Computed values

formula; symmetry; system; functional; remark; result; experiment
Bi2O2Se; I4/mmm; -; MACE-MPA-0+D3(BJ) (machine-learned potential); -; mean atomic volume 18.5 Å3/atom; volume 18.49 Å³/atom (diffraction)
BiSb; Pm-3m; -; r2SCAN; doubtful; density of states within about 0.2 eV of the Fermi energy 0.593 states/eV per atom; -
GeO2; C2/c; +1.6% biaxial strain in the (001) plane, other dimensions held; PET-OMat-S (machine-learned potential); -; "strain energy per atom 2.064 meV per atom; mean in-plane stress (negative in compression) 1.211 GPa"; -
γ-TiAl; -; +2% uniaxial strain along [100], other dimensions held; EAM (force field); without LO-TO splitting; highest phonon wavenumber at q = 0 (without LO–TO splitting) 393 1/cm; -
shandite Co3In2S2; -; +2.25% shear strain between [0001] and [11-20]; RPBE; -; theoretical energy band gap 0.00 eV; unstrained Co3In2S2 (R-3m): band gap 0 eV (a metal, no gap)
Sn2SSe3; -; nanosheet; RPBE; doubtful; E_vac − E_VBM 6.05 eV; -
SiO2; I4_1/amd; -; r2SCAN; -; theoretical smallest valence-to-conduction band gap at the same k-point 7.983 eV; SiO2 (P42/mnm): optical gap 8.75 eV (single crystal, 290 K, optical absorption threshold)
SnGe; Imm2; -1% biaxial strain in the (010) plane; GFN1-xTB (tight binding); -; "strain energy per atom 1.062 meV per atom; mean in-plane stress (negative in compression) -0.631 GPa"; -
zinc-blende SiGe; F-43m; -0.5% biaxial strain in the (001) plane; GW (G₀W₀@LDA); -; theoretical energy band gap 0.92 eV; Si0.5Ge0.5 (alloy, amorphous): optical gap 1.43 eV (film, hydrogenated a-Si,Ge:H, about 50 at.% Ge, magnetron sputtered, Tauc plot)
Ba2ZrTiO6; Fm-3m; +0.5% uniaxial strain along [110]; PBE; -; mean atomic volume 14.0 Å3/atom; -
Ti5Al3N8; C2/m; -; r2SCAN; -; mean distance between the titanium site and the 6 closest atoms 2.125 Å; -
K3Na2Br5; I4/mmm; -; PET-MAD-S 1.6 (machine-learned potential); -; lowest Γ-point phonon frequency excluding acoustic modes (imaginary reported as negative) 28.65 1/cm; -
CoAl2O4 spinel; -; -; PBE; -; "mass density 4.316 g/cm^3; mean nearest-neighbour distance 1.937 Å; a 8.166 Å; mean distance between the aluminum site and the 6 closest atoms 1.932 Å"; density 4.44 g/cm³ (spinel, X-ray density), a = 8.103 Å (spinel, polycrystal)
δ-WN; P-6m2; +3% biaxial strain in the (0001) plane; PET-MAD-S 1.6 (machine-learned potential); -; lowest Γ-point phonon frequency excluding acoustic modes (imaginary reported as negative) 369.1 1/cm; -
BiAlO3; R32; -; MACE-MPA-0 (machine-learned potential); -; mean atomic volume 12.5 Å3/atom; -
Mn6InO8; R-3m; -; PBE+U; -; mean atomic volume 15.2 Å3/atom; -